DFT results

| Crystal | Symmetry | Theory | Volume per atom [A^3/atom] | observed |
|---|---|---|---|---|
| chalcopyrite ZnGeAs2 | - | r2SCAN meta-GGA | 22.5 | volume 22.40 Å³/atom (diffraction) |
| ZnOsO4 | Cmmm | r2SCAN meta-GGA | 10.8 | - |
| theta-Al2O3 | - | r2SCAN meta-GGA | 9.4 | volume 9.37 Å³/atom (diffraction) |
| Ba2Bi2O5 | P2_1/c | r²SCAN+rVV10 | 18.4 | - |
| Li2FeI4 | Pnma | r2SCAN meta-GGA | 32.4 | - |
| LaGdO2 | R-3m | HSE06 hybrid DFT | 15.9 | - |
| Ti2NiRhSb2 | R3m | r²SCAN+rVV10 | 18.0 | - |
| Hf2SnC MAX phase | P6_3/mmc | DFT (PBEsol) | 16.9 | - |
| Bi16HfZr7O40 | Cm | r²SCANh | 13.3 | - |
| Ba3In4Bi4 | C2/m | r²SCANh | 38.9 | - |
| Zr5Ga3 | P6_3/mcm | r2SCAN meta-GGA | 20.4 | - |
| PrNiIn | P-62m | r2SCAN meta-GGA | 21.7 | - |
| Ag16Zn8CrSn7Te8S24 | Cm | r²SCAN+rVV10 | 24.1 | - |
| L12 TiAl3 | Pm-3m | r2SCAN meta-GGA | 15.5 | - |
| Th2Cu2Sn | Cmmm | r2SCAN meta-GGA | 22.9 | - |
| MoSb2O6 | Fmm2 | r²SCAN+rVV10 | 14.0 | MoSb2O6 (P-1): volume 14.05 Å³/atom (diffraction) |